Computed values

CrAs [Pnma], (010) surface, 5.4 Å film by r2SCAN → work function 4.7 eV
monoclinic ordered BiSbSe$_{1.5}$S$_{1.5}$ [Pm] by PBE+D3(BJ) → volume 26 Å³ per atom
AlAs, (110) thin film, thickness t ≈ 12 Å by rSCAN → ionization energy 5.7 eV
Heusler AuAgZn$_2$(110) surface, film 8.8 angstroms in thickness by PBEsol → density of states within about 0.2 eV of the Fermi level 0.297 states/eV per atom
Co3NiB2 [Fmm2] by PBE → formation energy -0.2 eV per atom
ScHfSi [P63/mmc], (11-20) surface, 4.7 Å film by PBEsol → work function 3.3 eV
3R-MoSSe, two-dimensional (2D) nanosheet, 2L by HSE06@PBE → calculated band gap 1.4 eV; vs experiment: MoSSe (P3m1): optical gap = 1.68 eV (film, 1 layer, photoluminescence)
hexagonal CuBi [P6$_3$/mmc] by PBE+D3 → calculated band gap 0.0 eV; vs experiment: band gap = 0 eV (NiAs type, a metal, no gap)